Crystal & Space group & System & Theory & Remark & Result & measured \\
\hline
HfTiO4 & Pc & - & SevenNet-0 (machine-learned potential) & - & mean atomic volume 11 A^3/atom & - \\
wolfram & - & under biaxial strain of +1% in the (001) plane & spline MEAM (force field) & - & mean atomic volume 16 A^3/atom & unstrained W (Im-3m): volume = 15.85 Å³/atom (298 K, diffraction) \\
ordered Al$_{0.5}$Ga$_{0.5}$P & P3m1 & - & PET-OMat-S (machine-learned potential) & - & ΔE$_f$ -0.5 eV atom⁻¹ & - \\
Sr2ZrNbO6 & P4/mmm & at 4 GPa & r2SCAN meta-GGA & - & length of lattice vector a 4.064 angstrom; c-axis length 8.142 angstrom; mass density 5.625 g/cc; average nearest-neighbor distance ⟨d$_{NN}$⟩ 2.187 angstrom; d$_{min}$(O–first shell) 1.995 angstrom; longest O bond length in the first coordination shell 2.076 angstrom & - \\
ordered Cs$_{0.6}$Na$_{0.4}$Br & I4/mmm & - & PET-MAD-S 1.6 (machine-learned potential) & - & mean atomic volume 41 A^3/atom & - \\
gallium monosulfide & - & nanosheet & PBE+D3 & - & valence band maximum below the vacuum level 6.3 eV & - \\
Al3Cu5 & P2/m & - & revTPSS & - & density of states within about 0.2 eV of the Fermi energy 0.234 states/eV per atom & - \\
TiSn$_3$S$_7$Te & R3m & - & GLLB-SC & - & directionally averaged hole effective mass (harmonic mean) 0.860 m_e & - \\
CsAlO2 & Fd-3m & +2% biaxial strain in the (001) plane & DFT (PBE) & - & mean atomic volume 18 A^3/atom & unstrained CsAlO2 (Fd-3m): volume = 16.60 Å³/atom (diffraction) \\
Pb2HfNbO6 & P4/mmm, #123 & - & DFT (PBE) & - & density of states within about 0.2 eV of the Fermi energy 0.366 states/eV per atom & - \\
SrIn$_2$ & P6/mmm & - & DFT-LDA & doubtful: it relaxed to a cell whose proportions differ from the given one's by over 8% & bulk elastic modulus 40 GPa & - \\
AuAsSn$_2$O$_6$ & Pmm2 & - & PBE+D3(BJ) & - & calculated minimum direct band gap 0.600 eV & - \\
ordered Rb$_{0.5}$Li$_{0.5}$TaO$_3$ & R32 & - & DFT (PBEsol) & - & length of lattice vector a 5.576 angstrom; c-axis length 13.82 angstrom; mass density 7.364 g/cc; average nearest-neighbor distance ⟨d$_{NN}$⟩ 2.109 angstrom; d$_{min}$(Rb–first shell) 2.692 angstrom; longest Rb bond length in the first coordination shell 2.884 angstrom & - \\
cotunnite HfO2 & Pnma & -1.5% biaxial strain in the (100) plane & r2SCAN+rVV10 & - & calculated minimum direct band gap 3.724 eV & unstrained HfO2 (phase not stated): smallest direct gap = 5.9 eV \\
ordered Ta$_{0.25}$Nb$_{0.75}$P & Pmm2 & - & PET-MAD-S 1.6 (machine-learned potential) & - & wavenumber of the lowest-lying optical phonon at the Brillouin zone centre (negative if imaginary) 77.65 cm-1 & - \\
Cd4Hg4Te7Se & P3m1 & - & SevenNet-l3i5 (machine-learned potential) & - & mean atomic volume 36 A^3/atom & - \\
HfTi$_2$SnO$_8$ & Imm2 & - & WC & - & mean atomic volume 11 A^3/atom & - \\
copper iron diselenide & P$\bar{4}$2m & +3% biaxial strain in (001), no Poisson relaxation & SevenNet-0 (machine-learned potential) & - & strain energy 4.809 meV/atom; half-trace of the in-plane stress tensor (compression negative) 1.192 GPa & - \\
MgMnSe$_2$ & Cm & in the unit cell of MgMnS$_2$ & SCAN & - & magnetization M 1.2 μB/atom & - \\
La$_2$CoSnO$_6$ & Fm$\bar{3}$m & - & PET-OMat-S (machine-learned potential) & - & mean atomic volume 13 A^3/atom & - \\
Cd2SSe & P-6m2 & - & DFT-LDA & - & calculated band gap E$_g$ 0.0 eV & - \\
CrCoBr$_4$ & Cmmm & at p = 2 GPa & DFT (PBEsol) & - & density of states within about 0.2 eV of the Fermi energy 0.695 states/eV per atom; spin polarisation in the vicinity of the Fermi level 99.85 %; maximum site-projected spin moment 3.103 Bohr magnetons & - \\
fcc hafnium metal & - & - & LAK & - & mean atomic volume 24 A^3/atom & Hf (P63/mmc): volume = 22.35 Å³/atom (diffraction) \\
GeSi7 & P-4m2 & - & DFT (PBEsol) & - & Debye temperature from elastic constants 564.8 K & - \\
GeSb$_2$S$_4$ & R3m & - & rev-vdW-DF2 & - & mean atomic volume 23 A^3/atom & - \\
SnPt$_2$S$_2$Te$_3$Se & - & nanosheet, +2.4% uniaxial strain along the shortest lattice vector & DFT (PBEsol) & - & calculated band gap E$_g$ 1.2 eV & - \\
TiTaNbRu$_3$ & Pmm2 & at p = 4 GPa & DFT (PBEsol) & - & mean atomic volume 15 A^3/atom & - \\
beta-tin elemental silicon & - & - & DFT (PBE) & - & density of states within about 0.2 eV of the Fermi energy 0.360 states/eV per atom; mean Fermi velocity ⟨v$_F$⟩ 12.46 10⁵ m/s & - \\
SrHfO3 & R3m & - & DFT (PBEsol) & doubtful & electron effective mass 0.48 m_e & - \\
BiPd & P63/mmc & - & PW91 & - & calculated band gap E$_g$ 0.0 eV & BiPd (orthorhombic, Cmc21): band gap = 0 eV (a metal, no gap) \\
BaCaHf2O6 & Pm & - & DFT (PBEsol) & - & calculated minimum direct band gap 3.748 eV & - \\
Rb$_2$Mg$_2$SbBi & P4mm & -1% uniaxial strain parallel to [001] & PBE+D3(BJ) & - & calculated minimum direct band gap 0.748 eV & - \\